First-principles data

LaVO4 [P21/c] by PBE0 (remark: the highest of several in any direction) => LO phonon at Γ 969 cm⁻¹
LuNiSi3 [Cmmm] by r2SCAN meta-GGA => volume 16 Å³ per atom
tetragonal PbTe3Tl4 [#140] by optB86b-vdW => volume 32 Å³ per atom [lab value: volume 31.96 Å³/atom (diffraction)]
monoclinic zirconium oxide [#14] by HSE06 hybrid DFT => volume 12 Å³ per atom [lab value: volume 11.73 Å³/atom (298 K, diffraction)]
Cs2SnP2Se6 [P21/c] by DFT (PBEsol) => lattice constant a 10.066 Å, lattice constant b 12.913 Å, lattice constant c 10.988 Å, cell angle β 94.18 degrees
tetragonal Heusler FeRh2Sn by HSE06+D3 => volume 14 Å³ per atom
LiH [Fm-3m] by HSE06 hybrid DFT => elastic constant C33 87.1 GPa, elastic constant C44 51.2 GPa, elastic constant C66 51.2 GPa [lab value: C44 45.9 GPa (single crystal, 298 K, 7Li isotope, adiabatic)]
zircon-type terbium orthophosphate by r2SCAN meta-GGA => volume 12 Å³ per atom [lab value: volume 12.18 Å³/atom (diffraction)]
hexagonal CSTi2 [#194] by revTPSS => isotropic shear modulus 143 GPa, isotropic Young's modulus 342 GPa, isotropic Poisson's ratio 0.197, elastic constant C11 347 GPa, elastic constant C12 99.0 GPa, elastic constant C13 108 GPa [lab value: shear modulus 125 GPa (hexagonal 211 MAX phase, ceramic, 300 K, ultrasonic echo-pulse), Young's modulus 316 GPa (polycrystal), Poisson's ratio 0.16 (ultrasonic pulse-echo sound velocities)]
orthorhombic KO10V4 [#63] by RPBE (remark: it relaxed far from the starting structure; without LO-TO splitting) => highest zone-center phonon frequency 1033 cm⁻¹
tetragonal O5S2Sm2Ti2 [#139] by PBE0 => volume 15 Å³ per atom [lab value: volume 15.22 Å³/atom (diffraction)]
IrSe2 [Pnma] by r2SCAN+D4 => lattice constant a 21.053 Å, lattice constant b 3.750 Å, lattice constant c 5.955 Å [lab value: a = 20.94, b = 3.74, c = 5.93 Å (diffraction, on the paper's own axes)]
CuInTe2 [I-42d] by vdW-DF2 => volume 34 Å³ per atom [lab value: volume 29.33 Å³/atom (diffraction)]
hexagonal Co3V [#194] by DFT (PBE) => formation energy -0.2 eV per atom
β-manganese monoboride by SCAN => formation energy -0.4 eV per atom [lab value: formation enthalpy -75.3 kJ/mol (298 K)]
trigonal platinum diselenide [#164] by BLYP (remark: it relaxed far from the starting structure) => calculated band gap 1.3 eV [lab value: PtSe2 (1T, P-3m1): band gap 0.62 eV (film, bilayer, scanning tunneling spectroscopy)]
InI [Cmcm], on the r2SCAN+rVV10 structure by B3LYP (remark: it relaxed far from the starting structure) => calculated band gap 2.0 eV
monoclinic osmium digermanide [#12] by BLYP => volume 17 Å³ per atom
zero-dimensional perovskite Cs4PbBr6 [R-3c] by revPBE+D3 (remark: without LO-TO splitting) => highest zone-center phonon frequency 118 cm⁻¹ [lab value: Cs4PbBr6 (R-3c): highest zone-centre phonon 126 cm⁻¹ (film, Raman spectroscopy)]
NdPt2 [Fd-3m] by revPBE => formation energy -1.0 eV per atom [lab value: formation enthalpy -293.8 kJ/mol (powder, direct synthesis calorimetry)]
tetragonal InNaTe2 [#140] by r2SCAN+rVV10, corrected for spin-orbit coupling => calculated least direct gap 1.11 eV
YAP (yttrium orthoaluminate) by rVV10 => formation energy -3.5 eV per atom [lab value: formation enthalpy -1813.4 kJ/mol, or -3.7589 eV/atom (perovskite, 298 K)]
MgO [Fm-3m] by optB88-vdW => lattice constant a 4.230 Å [lab value: a = 4.212 Å (rocksalt, quoted experiment)]
rutile stannic oxide [#136], on the r2SCAN structure by DD-RSH-CAM with spin-orbit coupling => calculated band gap 4.1 eV [lab value: band gap 3.62 eV (300 K)]